Crystal; Symmetry; System; Method; Remark; Result; experiment
platinum palladium nickel silicide Pt₂PdNiSi₄; Pm; 8 GPa; DFT (PBE); -; DOS within ~0.2 eV of E_F 0.267 states/eV per atom; -
MnFe₄Pd₂Ni₃ intermetallic; P4mm; +0.75% axial strain in the [100] direction; DFT (PBE); -; "DOS within ~0.2 eV of E_F 0.793 states/eV per atom; spin polarisation near the Fermi level -56.25 %; maximum atom-resolved spin moment 3.529 Bohr magnetons; elastic strain energy 0.422 meV per atom; uniaxial stress σ (positive in tension) 1.468 GPa"; -
hafnium zirconium cobalt boride HfZrCo₆B; P4mm; -3.6% equibiaxial strain in (100), other strain components zero; DFT (PBE); -; "DOS within ~0.2 eV of E_F 0.697 states/eV per atom; spin polarisation near the Fermi level -44.40 %; maximum atom-resolved spin moment 0.724 Bohr magnetons; elastic strain energy 49.48 meV per atom; half-trace of the in-plane stress tensor (compression negative) -19.92 GPa"; -
tantalum molybdenum boride TaMoB₂; R3̄m; -; DFT (PBE); -; "DOS within ~0.2 eV of E_F 0.329 states/eV per atom; mean Fermi speed 5.182 10⁵ m/s"; -
NbWS₂Te₂; P3m1; +3% axial strain in the [112̄0] direction; PBE+D3(BJ); -; "DOS within ~0.2 eV of E_F 0.641 states/eV per atom; elastic strain energy 7.412 meV per atom; uniaxial stress σ (positive in tension) 3.871 GPa"; -
gold indium phosphide Au₄InP; F4̄3m; -; DFT (PBE); doubtful; DOS within ~0.2 eV of E_F 0.382 states/eV per atom; -
NiFe; Pm-3m; at 2.5 GPa; revPBE; -; "DOS within ~0.2 eV of E_F 1.560 states/eV per atom; spin polarisation near the Fermi level -81.12 %; maximum atom-resolved spin moment 2.824 Bohr magnetons"; Fe0.5Ni0.5 (alloy, Fm-3m) at ambient pressure: ordered moment = 2.6 μB (for Fe, neutron diffraction and magnetometry)
delta-WN; P-6m2; -; DFT (PBE); -; "DOS within ~0.2 eV of E_F 0.519 states/eV per atom; mean Fermi speed 6.978 10⁵ m/s; Hill-averaged shear modulus G_H 165.3 GPa; isotropic Young's modulus in the Voigt–Reuss–Hill (VRH) scheme 432.3 GPa; C11 641.9 GPa; C12 186.8 GPa"; WN (phase not stated): Young's modulus = 390 GPa (single crystal)
fluorite-type CoSi₂; -; -; DFT (PBE); -; "DOS within ~0.2 eV of E_F 0.349 states/eV per atom; mean Fermi speed 7.433 10⁵ m/s"; -
scandium iron germanide ScFeGe; P6̄2m; -0.8% axial strain in the [0001] direction; DFT (PBE); -; "DOS within ~0.2 eV of E_F 1.030 states/eV per atom; spin polarisation near the Fermi level -50.03 %; maximum atom-resolved spin moment 1.928 Bohr magnetons; elastic strain energy 0.453 meV per atom; uniaxial stress σ (positive in tension) -0.867 GPa"; ScFeGe (P-62m): ordered moment = 0.53 μB (for Fe, at 4 K, by neutron diffraction, on a single crystal)
Ba3Mg2Bi3; P-4m2; -; MS2; -; DOS within ~0.2 eV of E_F 0.388 states/eV per atom; -
MnZn intermetallic; Pm3̄m; -; r2SCAN meta-GGA; -; "DOS within ~0.2 eV of E_F 0.500 states/eV per atom; mean Fermi speed 5.856 10⁵ m/s; spin polarisation near the Fermi level -44.80 %; maximum atom-resolved spin moment 3.711 Bohr magnetons"; Mn0.50Zn0.50 (alloy, β1, CsCl type, Pm-3m): ordered moment = 3.4 μB (for Mn, canted, total Mn moment, neutron diffraction)